DFT results

We ran MN15-L on trigonal Pt₃ZrTeSe₇ (P3m1) (under 1 GPa) and found that its density of states within about 0.4 eV of the Fermi level is 0.257 states/eV per atom.
We ran PBEsol on a two-dimensional crystal of Mo₂S₂SeTe (under an in-plane biaxial strain of +2.4%) (remark: doubtful) and found that its ionization energy is 5.68 eV.
When GaBr2 (C2/m) (at 3 GPa) is calculated with DD-PBE0, the onset of strong absorption (10 per μm) is 4.256 eV, the reflectance at 589 nm is 13.23 %, the refractive index at 589 nm is 2.143, the extinction coefficient at 589 nm is 0.000, the refractive index at 193 nm is 2.350 and the extinction coefficient at 193 nm is 0.953.
When tetragonal magnesium mercury zinc sulfide (Mg₂HgZnS₄) (I4̄2m) (strained +2.25% in shear between [100] and [001]) is calculated with GLLB-SC, the hole mass (harmonic mean over directions) is 0.563 m_e.
When monoclinic Na₂BaSrB₂O₆ (C2/m) (C2/m-ordered, unlike-pair fraction 40%) is calculated with SCAN+rVV10 (remark: doubtful: it includes the strain energy of another functional's geometry), the formation energy is -2.85 eV/atom.
When tetragonal Sr₄CaZn intermetallic (P4/mmm) (-1.2% isotropic strain within the (001) plane) is calculated with WC, the density of states within about 0.2 eV of the Fermi level is 1.164 states/eV per atom.
We ran HSE06 on monoclinic Cu₄Cd₂SnSiS₂Se₆ (Cm) (+1% axial strain in the [001] direction) and found that its lattice constant a is 11.03 Å, its lattice constant b is 8.140 Å, its lattice constant c is 8.184 Å, its density is 5.260 g/cm³, its mean distance to the nearest neighbour is 2.361 Å and its shortest distance from Sn to its first shell of neighbours is 2.422 Å.
When monoclinic C₅H₈F₄N₂O (C2/c) (under 1 GPa) is calculated with PET-OMat-S+D3(BJ) (machine-learned potential), the volume is 8.5 Å³/atom. When C5H8F4N2O (C2/c) at ambient pressure is measured, the volume is 9.04 Å³/atom (93 K, diffraction).
When rhombohedral manganese orthotellurate (R3̄) is calculated with HSEsol, the net magnetic moment is 1.50 μB/atom.
We ran BEEF-vdW on tetragonal Ta₄Pd intermetallic (I4/m) (under 10 GPa) and found that its density of states within about 0.2 eV of the Fermi level is 0.892 states/eV per atom.
We ran HSE06+D3(BJ) on C3H5P3O8 (Cmc21) and found that its volume is 10.0 Å³/atom.
When orthorhombic zirconium palladium silicide (ZrPdSi) (Pnma) (+3% isotropic strain within the (001) plane) is calculated with HSE06, the calculated band gap is 0.00 eV.
When monoclinic silver zinc sulfide (Ag₂ZnS₂) (P2₁/c) is calculated with PBEsol, the shear modulus (Hill average) is 9.23 GPa, the Young's modulus (Hill average) is 26.62 GPa, the Poisson's ratio (Hill average) is 0.442, the longitudinal speed of sound in a polycrystal is 3.770 km/s and the transverse speed of sound in a polycrystal is 1.218 km/s.
We ran MVS on orthorhombic scandium titanium selenide (Sc₄TiSe₃) (Cmmm) (remark: not the ground state) and found that its density of states within about 0.2 eV of the Fermi level is 0.643 states/eV per atom, its spin polarisation near the Fermi level is 4.59 % and its largest spin moment on one atom is 1.816 μB.
When trigonal Hg₃Be₅S₇Se (P3m1) is calculated with PET-MAD-S 1.6 (machine-learned potential) (remark: without LO-TO splitting), the highest zone-center phonon frequency is 647 cm-1.
When trigonal Zr₆Ge₂N (P3̄1m) is calculated with PBEsol, the density of states within about 0.2 eV of the Fermi level is 0.788 states/eV per atom, the shear modulus (Hill average) is 25.58 GPa, the Young's modulus (Hill average) is 70.90 GPa, the elastic constant C11 is 169.7 GPa, the elastic constant C12 is 65.02 GPa and the elastic constant C13 is 69.41 GPa.